Computed values

Crystal; Symmetry; Case; Method; Result; observed
ZrSe3; Cmcm; at p = 1 GPa; r2SCAN+D3(BJ); "cell parameter a 5.387 Å; b lattice parameter 18.81 Å; length of lattice vector c 3.743 Å; density 5.746 g/cm³; avg. NN distance rNN 2.539 Å; shortest Zr–neighbor distance in the first coordination shell 2.727 Å"; -
Bi4Ag2Mg2Sr3; P-3m1; biaxial ε∥ = +2.4%, (0001) plane; r2SCAN; "cell parameter a 4.987 Å; length of lattice vector c 16.43 Å; density 6.396 g/cm³; avg. NN distance rNN 3.079 Å; shortest Bi–neighbor distance in the first coordination shell 2.880 Å; longest Bi bond length in the first coordination shell 3.022 Å"; -
In2AuSrGe; I4mm; -; r2SCAN; "cell parameter a 4.554 Å; length of lattice vector c 11.88 Å; density 7.909 g/cm³; avg. NN distance rNN 2.814 Å"; -
CdMg2O3; P2/m; -; r2SCAN; "cell parameter a 5.414 Å; b lattice parameter 3.110 Å; length of lattice vector c 7.673 Å; density 5.373 g/cm³; avg. NN distance rNN 2.169 Å; interaxial angle β in the conventional cell 90.12 degrees"; -
Nb2Y5O12; C2/m; biaxial ε∥ = +2%, (001) plane; r2SCAN; "cell parameter a 12.60 Å; b lattice parameter 5.979 Å; length of lattice vector c 7.282 Å; density 5.236 g/cm³; avg. NN distance rNN 2.138 Å; shortest Y–neighbor distance in the first coordination shell 2.236 Å"; -
Bi2Te3; Fdd2; -; PBEsol; "cell parameter a 13.39 Å; b lattice parameter 14.04 Å; length of lattice vector c 7.285 Å; density 7.765 g/cm³; avg. NN distance rNN 3.041 Å; shortest Bi–neighbor distance in the first coordination shell 3.001 Å"; Bi2Te3 (tetradymite, R-3m): density 7.73 g/cm³
Rb2Sb2TeSe3; P1; -; HSE06; "cell parameter a 6.909 Å; b lattice parameter 7.252 Å; length of lattice vector c 7.366 Å; density 4.066 g/cm³; avg. NN distance rNN 2.813 Å"; -
CoNiIn12; I4/mmm; +0.75% biaxial strain in the (110) plane; r2SCAN; "cell parameter a 6.346 Å; length of lattice vector c 16.25 Å; density 7.588 g/cm³; avg. NN distance rNN 2.833 Å; shortest In–neighbor distance in the first coordination shell 2.688 Å; longest In bond length in the first coordination shell 3.424 Å"; -
Pb4CdTe5; C2/m; at 1.5 GPa; HSE06; "cell parameter a 14.89 Å; b lattice parameter 4.497 Å; length of lattice vector c 11.00 Å; density 8.159 g/cm³; avg. NN distance rNN 3.127 Å; shortest Cd–neighbor distance in the first coordination shell 3.045 Å"; -
spinel Ni2GeO4; -; at p = 7.5 GPa; HSE06; "cell parameter a 8.136 Å; density 6.264 g/cm³; avg. NN distance rNN 1.839 Å; shortest Ni–neighbor distance in the first coordination shell 2.035 Å; longest Ni bond length in the first coordination shell 2.035 Å; change in cell volume -3.314 %"; Ni2GeO4 (spinel, Fd-3m) at ambient pressure: a = 8.216 Å
Sn2Ga4V2Nb3; Pmmn; -; PBE; "cell parameter a 5.489 Å; b lattice parameter 8.377 Å; length of lattice vector c 8.572 Å"; -
Ni2Co2Fe3Mn; Amm2; at p = 15 GPa; PBEsol; "cell parameter a 2.409 Å; b lattice parameter 9.636 Å; length of lattice vector c 6.871 Å; density 9.531 g/cm³; avg. NN distance rNN 2.380 Å; shortest Fe–neighbor distance in the first coordination shell 2.400 Å"; -
Ag2CO3; P21/m; uniaxial strain ε = -1.5% along [100]; r2SCAN; "cell parameter a 3.125 Å; b lattice parameter 9.662 Å; length of lattice vector c 4.939 Å; density 6.152 g/cm³; avg. NN distance rNN 1.600 Å; shortest C–neighbor distance in the first coordination shell 1.288 Å"; "Ag2CO3 (P21/m): a = 4.852, b = 9.549, c = 3.254 Å (295 K, synchrotron X-ray powder diffraction, on the paper's own axes); unstrained Ag2CO3 (P21/m): density 6.08 g/cm³ (298 K)"
GaMnNi2; I4/mmm; at p = 10 GPa; PBEsol; "cell parameter a 3.669 Å; length of lattice vector c 6.572 Å; density 9.088 g/cm³; avg. NN distance rNN 2.463 Å; shortest Mn–neighbor distance in the first coordination shell 2.463 Å; longest Mn bond length in the first coordination shell 2.594 Å"; "GaMnNi2 (L2_1, Fm-3m) at ambient pressure: density 8.22 g/cm³ (single crystal, X-ray density from cell with a = 5.805 A, X-ray diffraction); GaMnNi2 (non-modulated tetragonal martensite, I4/mmm) at ambient pressure: a = 3.852, c = 6.58 Å"
Pb2CdBr6; P-31m; -; r2SCAN+rVV10; "cell parameter a 7.401 Å; length of lattice vector c 6.340 Å; density 5.557 g/cm³; avg. NN distance rNN 2.858 Å; shortest Br–neighbor distance in the first coordination shell 2.808 Å; longest Br bond length in the first coordination shell 3.035 Å"; -
AgCuGeS3; Cm; biaxial ε∥ = -1.5%, (001) plane; PBEsol; "cell parameter a 12.40 Å; b lattice parameter 3.730 Å; length of lattice vector c 5.585 Å; density 4.847 g/cm³; avg. NN distance rNN 2.261 Å; shortest Ag–neighbor distance in the first coordination shell 2.477 Å"; -